Computed values

LDA gives the (0 0 1) face of monteponite (cadmium(II) oxide) (9.4 Å thick film) (remark: doubtful) an E_vac − EF of 5.2 eV. r2SCAN gives the (1 0 0) face of zirconium germanate (ZrGeO₄) (I-4m2, tetragonal) (7.7 Å thick film) an EA of 3.8 eV. PBE+D3(BJ) predicts that an antimony-on-sulfur substitution in barium sulphide (BaS) (I4/mmm, tetragonal) (+1% equibiaxial strain parallel to (001), Sb doping level 6.25%) has a cell spin magnetic moment of 0.998 μB and a largest local magnetic moment (spin contribution) of 0.263 μB. PBE predicts that Ni2ZnCu (Fm-3m) has a mean carrier speed at the Fermi energy of 6.028 10⁵ m/s. r2SCAN gives ordered Al₀.₅In₀.₅P (P-4m2, tetragonal) a modulus of rigidity (Hill average) of 42.27 GPa, an isotropic Young's modulus in the Voigt–Reuss–Hill (VRH) scheme of 107.8 GPa, an enthalpy of mixing ΔH_mix from the F-43m end members AlP and InP of 14.39 meV per atom, a Voigt-Reuss-Hill Poisson ratio ν_VRH of 0.275, an aggregate compressional wave velocity VP of 6.069 km s⁻¹ and a transverse wave speed cT in a polycrystalline solid of 3.382 km s⁻¹. PBEsol predicts that a neutral germanium monovacancy (site 2 of 2) in Ge₂SiN₄ (Cc, monoclinic) (28-atom supercell, referenced to the pure elements) (remark: doubtful: it includes the strain energy of another functional's geometry) has a ΔEf of 8.3 eV. PBEsol gives half-Heusler MgCuSb (F-43m, cubic) a density of states N(E) averaged over approximately EF ± 0.4 eV of 0.141 states/eV per atom. HSE06@PBE gives BiSbSe2Te (R3m) a calculated bandgap of 1.0 eV. Experiment gives BiSbSe2Te (alloy, R-3m) a band gap of 0.16 eV (300 K, onset of infrared transmittance).